Calculated properties

Compound	Symmetry	System	experiment	Method	Mean atomic volume [A^3/atom]
PdPt	Pm3̄m, cubic	-	-	revPBE	15.8
SnHfO₄	Cmmm, orthorhombic	uniaxial strain ∥ [010]: -1.5%	-	DFT (LDA)	12.0
delta′-NbN	P6₃/mmc, hexagonal	-	volume 10.55 Å³/atom (diffraction)	r²SCAN+rVV10	11.0
SnAuAg	I4/mmm, tetragonal	-	-	DFT-PBEsol	19.7
CaCu5-type Ni₅Th	-	-0.75% equibiaxial strain in (0001)	unstrained Ni5Th (P6/mmm): volume 14.02 Å³/atom (diffraction)	DFT-PBEsol	13.3
delafossite AlCuO₂	R3̄m, rhombohedral	-	volume 10.04 Å³/atom (diffraction)	DFT-r2SCAN	9.9
GaP	R-3m	-1% biaxial strain in the (11-20) plane	unstrained GaP (F-43m): volume 20.24 Å³/atom (diffraction)	DFT-PBEsol	19.9
MgZnF4	Cmmm	+1.6% uniaxial strain along [010]	-	DFT-PBE	12.1
Hf3Zr3Ti2O16	C2	-	-	MACE-MPA-0+D3(BJ) (machine-learned potential)	11.1
TiHfCd₂O₆	R3, rhombohedral	+2% equibiaxial strain in (0001)	-	PET-OMat-S (machine-learned potential)	12.6
NiInCa₂O₅	Ima2, orthorhombic	-	-	PBE+U	13.1
VMn₂Rb₃O₆	P1̄, triclinic	-	-	PBE+U	18.2
AlInZn₂O₅	P6₃/mmc, hexagonal	+1% equibiaxial strain in (0001)	-	WC	11.6
Al₅Ga₃Sr₂	P2, monoclinic	at 1 gigapascals	-	DFT-PBEsol	21.0
Fe₄GeSi₃	R3, rhombohedral	+1% equibiaxial strain in (0001)	-	DFT-PBE	11.6
Ga₂Se₂Te	R3̄m, rhombohedral	-	Ga2Se2Te (I41md): volume 28.26 Å³/atom (diffraction)	PBE+D3	24.3
TiFeInO₄	Imma, orthorhombic	-	-	PBE+U	12.6
Ge₃Sn	P4̄m2, tetragonal	uniaxial strain ∥ [110]: +2.4%	-	GFN1-xTB (tight binding)	26.3
NbTaC₂	P6̄m2, hexagonal	-	-	LAK	13.5
fcc Pt	-	-	volume 15.09 Å³/atom (diffraction)	rSCAN	15.3
β-Nb₂N	-	-3.6% equibiaxial strain in (0001)	-	DFT (LDA)	12.5
PdTi₃Si₄	Pm, monoclinic	-1% equibiaxial strain in (001)	-	DFT-PBEsol	14.5
ScAlO3	R32	-1.2% uniaxial strain along [0001]	unstrained ScAlO3 (Pnma): volume 9.30 Å³/atom (293 K, diffraction)	rigid-ion Morse (force field)	10.0
Ge₃C	P3m1, trigonal	-	-	DFT-PBEsol	17.0
Sn3MgO4	Amm2	-0.8% biaxial strain in the (001) plane	-	PET-MAD-S 1.6+D3(BJ) (machine-learned potential)	17.3
MoWO₆	Imma, orthorhombic	at 1.5 gigapascals	-	DFT-r2SCAN	13.9
Pb₂Pd	I4/mcm, tetragonal	-	volume 22.95 Å³/atom (diffraction)	DFT-PBEsol	22.9
PtCo	Pm3̄m, cubic	-	PtCo (P4/mmm): volume 13.34 Å³/atom (diffraction)	DFT-PBEsol	13.1
GaAlP2	R3m	-	-	DFT-PBE	21.2
PNbS₄	I4̄, tetragonal	+2% equibiaxial strain in (001)	-	DFT-r2SCAN	26.3
AuNb₃	Pm3̄n, cubic	uniaxial strain ∥ [111]: -2%	unstrained AuNb3 (Pm-3n): volume 17.66 Å³/atom (diffraction)	DFT-r2SCAN	17.6
AlCuTe₂	R3̄m, rhombohedral	-	-	DFT-PBE	22.8